Computed values

Crystal, Symmetry, System, Method, Remark, Result, experiment
Pb7Bi4Se13, C2/m, -, BLYP, it relaxed far from the starting structure, formation enthalpy -0.5 eV per atom, -
Ti4O7, P-1, -, vdW-DF-cx, -, lattice parameter along the a axis 5.565 angstrom; b 6.871 angstrom; c 7.107 angstrom; unit-cell parameter α 64.18 deg; interaxial angle β 71.29 deg; unit-cell parameter γ 75.31 deg, "a = 5.593 Å (X-ray diffraction, on the paper's own axes)"
Heusler LiPd2Ge, Fm-3m, -, optB86b-vdW, -, atomic volume 14 Å³ per atom, -
NaH₃Se₂O₆, P2₁/c, -, B3LYP, -, lattice parameter along the a axis 5.865 angstrom; b 5.221 angstrom; c 11.715 angstrom; interaxial angle β 117.83 deg, -
InKS₂, C2/c, -, DFT-HSE06, -, formation enthalpy -1.1 eV per atom, -
bertrandite (Be₄Si₂O₉H₂), -, -, revPBE+D3, -, formation enthalpy -2.4 eV per atom, -
In₂Li₂GeSe₆, Cc, -, DFT (LDA), -, lattice parameter along the a axis 12.518 angstrom; b 7.316 angstrom; c 12.478 angstrom; interaxial angle β 110.59 deg, "a = 12.723, b = 7.453, c = 12.67 Å (single crystal, 296 K, single-crystal diffraction, on the paper's own axes)"
Heusler FeCo₂Ge, -, -, AM05, -, formation enthalpy -0.2 eV per atom, "formation enthalpy -46 kJ/mol, or -0.12 eV per atom (give or take 0.022, at 298 K, by direct synthesis calorimetry)"
Ag₂NbS₈P₂, Pnma, -, B3LYP, -, calculated E_gap 3.1 eV, -
alpha-NiS, P6₃/mmc, -, DFT-r2SCAN, -, lattice parameter along the a axis 3.466 angstrom; c 5.395 angstrom, a = 9.616 Å (hexagonal)
CdTl₄I₆, P4/mnc, -, revPBE, it relaxed far from the starting structure, formation enthalpy -0.7 eV per atom, -
Cs2CuNbSe4, Fddd, -, DFT-r2SCAN, -, formation enthalpy -1.2 eV per atom, -
double perovskite TaYSr₂O₆, -, -, DFT-r2SCAN, -, calculated min. direct gap 4.46 eV, "band gap 4.7 eV (powder, diffuse reflectance)"
cubic Laves phase Co₂Nb, -, -, DFT-PBE, -, atomic volume 13 Å³ per atom, volume 12.95 Å³/atom (diffraction)
LaOs4Sb12, Im-3, -, r2SCAN0, -, total magnetic moment per atom 0.0 Bohr magnetons per atom, -
Ga₂EuSe₄, Fddd, -, rev-vdW-DF2, -, atomic volume 26 Å³ per atom, volume 26.18 Å³/atom (diffraction)
Pd, -, -, r2SCAN+D3, -, longitudinal wave velocity vl 4.83 km/s; transverse elastic wave velocity 2.29 km/s; Debye temperature TD 310 K, "longitudinal speed of sound 4540 m/s (fcc, 293 K), transverse speed of sound 1.958 km/s (298 K, quasi-isotropic), Debye temperature 273 K (bulk value)"
zinc blende HgTe, -, -, "PET-OMAD, harmonic, on a structure that the potential relaxed and DFT didn't", -, Γ-point TO mode frequency 109 1/cm, "zone-centre TO phonon 116 cm⁻¹ (zincblende, 300 K)"
zinc blende BP, -, -, revPBE, -, K0 157 GPa, bulk modulus 165 GPa (cubic)
C15 Ir₂Gd, -, -, DFT-r2SCAN, -, spin moment per Gd atom 7.11 Bohr magnetons, -
VCsO₃, Pbcm, -, revPBE+D3, -, formation enthalpy -2.3 eV per atom, -
diaspore (AlO(OH)), Pnma, -, r2SCAN0, -, second-order elastic constant C33 264 GPa; second-order elastic constant C44 105 GPa; second-order elastic constant C66 138 GPa, -
SnP₂S₆, R3, using the r2SCAN-rVV10 relaxed structure, "G₀W₀@r2SCAN, plus r2SCAN's shift by spin-orbit coupling", -, calculated min. direct gap 2.67 eV, -
CuN3, I41/a, -, rev-vdW-DF2, -, formation enthalpy 0.5 eV per atom, "formation enthalpy 66.7 kcal/mol (298 K, azide)"